DFT results

[HSE06+D3] ordered InTe0.5Se0.5 [#8], under uniaxial strain of +1% in the [010] direction: lattice constant a = 11.65 Å, lattice constant b = 4.263 Å, lattice constant c = 5.313 Å, density = 5.782 g/cm³, mean distance to the nearest neighbour = 2.726 Å, shortest distance from In to its first shell of neighbours = 2.681 Å
[hybrid DFT (HSE06)] eta-Ti3N2, external pressure of 20 GPa: calculated band gap = 0.00 eV
[PET-OMAD-S (machine-learned potential)] Zr3PdPt2Zn3In3 [#44]: volume = 17.5 Å³ per atom
[DFT (PBEsol)] hcp Pb [P63/mmc], started as C2/m: transverse speed of sound in a polycrystal = 1.079 km/s, elastic Debye temperature = 117.0 K [experiment: Pb (Fm-3m): transverse speed of sound = 0.69 km/s (298 K), Debye temperature = 105 K (0 K, from elastic constants)]
[hybrid DFT (HSE06)] BaCuSn [P-6m2]: density of states within about 0.2 eV of the Fermi level = 0.509 states/eV per atom, mean Fermi velocity = 5.571 10⁵ m/s, shear modulus (Hill average) = 12.88 GPa, Young's modulus (Hill average) = 34.90 GPa, elastic constant C11 = 62.99 GPa, elastic constant C12 = 50.75 GPa
[EAM (force field)] CoPdNi2 [R3m], +1.2% biaxial strain in the (0001) plane (remark: without LO-TO splitting): highest zone-center phonon frequency = 291 cm⁻¹
[PET-MAD-S 1.6 (machine-learned potential)] BaIr2As2 [I4/mmm]: volume = 21.4 Å³ per atom
[hybrid DFT (HSE06)] Au4CuGaAs [#123] (remark: doubtful: it relaxed to a cell whose proportions differ from the given one's by over 8%): density of states within about 0.2 eV of the Fermi level = 0.267 states/eV per atom
[TASK] Cd3HgS3Te [#160]: calculated band gap = 1.46 eV
[DFT (r2SCAN)] RbSrBiBr6 [#149]: lowest optical phonon at the zone centre (negative if imaginary) = 13.80 cm⁻¹, mean electronic relative permittivity = 3.005, long-wavelength refractive index (mean over directions) = 1.734, birefringence (extraordinary less ordinary index) = -0.087
[hybrid DFT (HSE06)] Ti2Sn3C5 [#156]: calculated smallest direct gap = 2.391 eV
[WC] RbVI6 [#12] (remark: doubtful: it includes the strain energy of another functional's geometry): formation energy = -0.77 eV per atom
[hybrid DFT (HSE06)] RhCu [#99]: formation energy = 0.08 eV per atom
[DFT (PBEsol)] Mn4Pd3Ni [#123]: bulk modulus = 157 GPa
[DFT (LDA)] CeAu2Al [Fm-3m] (remark: doubtful: it includes the strain energy of another functional's geometry): formation energy = -0.55 eV per atom
[DSH] Sr2CuInO3S [#129], (001) plane strained biaxially by +1.6%, remaining dimensions unchanged: calculated band gap = 2.77 eV [experiment: unstrained Sr2CuInO3S (P4/nmm): band gap = 2.29 eV (powder, diffuse reflectance)]
[DFT (r2SCAN)] FeIr2 [#164]: volume = 13.6 Å³ per atom
[DFT (PBEsol)] Sc3Ag2Ir [#164]: longitudinal speed of sound in a polycrystal = 4.516 km/s, transverse speed of sound in a polycrystal = 2.150 km/s, elastic Debye temperature = 274.1 K
[PBEsol+DMFT] LuCoBN [#129], using the YCoBN cell parameters: largest lasting moment of a d shell in the paramagnet = 0.106 μB, largest instantaneous moment of a d shell = 1.425 μB, mass enhancement of the quasiparticles = 1.338
[DFT (PBEsol)] BeCuGaSe3 [Cm] (remark: without LO-TO splitting): highest zone-center phonon frequency = 516 cm⁻¹
[DFT (PBEsol)] Ba2ZnAsSb [#11] (remark: doubtful: the gap is so narrow that the bands may be inverted): hole mass (harmonic mean over directions) = 0.169 m_e
[SevenNet-0 (machine-learned potential)] SrPdO3 [#182]: volume = 15.8 Å³ per atom
[PBE0-1/3] hcp Ar [P63/mmc]: calculated smallest direct gap = 11.76 eV [experiment: Ar (solid, Fm-3m): band gap = 14.3 eV (solid, not at room temperature)]
[PET-OMat-S (machine-learned potential)] Ru3RhAl4 [Cmmm]: volume = 13.5 Å³ per atom